At the PBE+D3(BJ) level, ScSbSe2Te (space group R3m, rhombohedral) shows an average volume per atom of 26.6 Å3/atom.
According to DFT-PBEsol, scheelite-type zirconium orthogermanate has an average volume per atom of 10.4 Å3/atom. Measurements on it find a volume of 10.41 Å³/atom (diffraction).
According to PET-OMat-S (machine-learned potential), niobium vanadium nitride (Nb5VN3) (space group Cm, monoclinic) has an average volume per atom of 13.3 Å3/atom.
According to DFT-PBEsol, hafnium zirconium titanium oxide (HfZrTi2O8) (space group P-1, triclinic) has an average volume per atom of 11.4 Å3/atom.
According to DFT-PBE, ferroelectric LiNbO3 (space group R3c) has an average volume per atom of 11.0 Å3/atom. Measurements on LiNbO3 (R3c) find a volume of 10.62 Å³/atom (diffraction).
At the DFT-PBEsol level, IrCoAl2 intermetallic (space group P4/mmm, tetragonal) shows an average volume per atom of 12.4 Å3/atom.
According to DFT-PBE, Na2LiCo3O6 (space group C2/m) has an average volume per atom of 9.2 Å3/atom.
At the PET-OMAD-S (machine-learned potential) level, Li2SrGeS4 (space group I-42m, tetragonal) shows an average volume per atom of 20.4 Å3/atom. Experimentally, Li2SrGeS4 (I-42m) has a volume of 20.73 Å³/atom (293 K, diffraction).
At the DFT-PBE level, Ti2GeO6 (space group C2, monoclinic) shows an average volume per atom of 17.6 Å3/atom.
At the r2SCAN+rVV10 level, Sb2Se2Te (space group C2/m, monoclinic) shows an average volume per atom of 28.9 Å3/atom. When Sb2Se2Te (R3m) is measured, the volume is 28.79 Å³/atom (diffraction).
According to DFT (LDA), SiGe7 (space group P-43m, cubic) has an average volume per atom of 21.9 Å3/atom.
At the SevenNet-l3i5 (machine-learned potential) level, SnSiO4 (space group C2221) shows an average volume per atom of 17.5 Å3/atom.